Task: estimate the HSE result for Co₂BO₃F (R-3c) (remark: not the ground state).
Answer: volume 16.3 Å³/atom

Q: What does DFT-LDA give for Au2NiSn (P4/mmm)?
A: The volume is 15.9 Å³/atom.

Q: What does GGA-PBEsol give for Sc₂GeTe (P3m1)?
A: The volume is 22.7 Å³/atom.

Task: estimate the EAM (force field) result for W₂TiTa (P4/mmm).
Answer: volume 16.7 Å³/atom

Q: What does SevenNet-0 (machine-learned potential) give for GaNiW₆ (Pm-3)?
A: The volume is 15.3 Å³/atom.

Q: What does MS-B86bl give for ZrV2C2 (Immm)?
A: The volume is 12.3 Å³/atom.

Experiment gives ZnCu2GeSe4 (I-42m) a volume of 21.73 Å³/atom (diffraction).
Q: What does GGA-PBEsol give for kesterite-type ZnCu₂GeSe₄?
A: The volume is 21.3 Å³/atom.

When unstrained Al2Ti (Cmmm) is measured, the volume is 16.09 Å³/atom (diffraction).
Q: What does PET-OMAD-S (machine-learned potential) give for Al₂Ti (Pmmn) (biaxially strained by +0.75% in the (001) plane)?
A: The volume is 16.4 Å³/atom.